Simulation summary

| Formula | Symmetry | System | Method | Result | lab value |
|---|---|---|---|---|---|
| orthorhombic ordered Sc0.25Ga0.5Al0.25N | Amm2 | -0.75% uniaxial strain along [100] | PBEsol on HSE06 bands + spin-orbit coupling | direction-averaged μe at room temperature 1056 cm2/V·s; μe along the stress axis at room temperature 1064 cm2/V·s; mean electron mobility transverse to the applied stress at room temperature 1053 cm2/V·s; hole mobility at room temperature averaged over x, y and z 27.31 cm2/V·s; μh along the stress axis at room temperature 13.62 cm2/V·s; μp (⊥ stress, avg., 300 K) 34.15 cm2/V·s | - |
| monoclinic SbNO | Cc | - | PBEsol on HSE06 bands + spin-orbit coupling | direction-averaged μe at room temperature 64.32 cm2/V·s | - |
| tetragonal Ba2Sr2As2O | I4/mmm | - | PBEsol on HSE06 bands + spin-orbit coupling | direction-averaged μe at room temperature 96.32 cm2/V·s; electron mobility perpendicular to the c axis at room temperature 124.1 cm2/V·s; 300 K electron mobility along the crystallographic c-axis 40.74 cm2/V·s; hole mobility at room temperature averaged over x, y and z 69.51 cm2/V·s; in-plane (ab) hole mobility at room temperature 91.13 cm2/V·s; 300 K hole mobility along the crystallographic c axis 26.26 cm2/V·s | - |
| Nowotny–Juza LiZnAs | - | - | PBEsol on HSE06 bands + spin-orbit coupling | direction-averaged μe at room temperature 790.5 cm2/V·s; hole mobility at room temperature averaged over x, y and z 203.8 cm2/V·s | electron mobility 4.8 cm²/(V s), hole mobility 30 cm²/(V s) (1e+17 carriers per cm³, 295 K, Hall mobility, Hall effect) |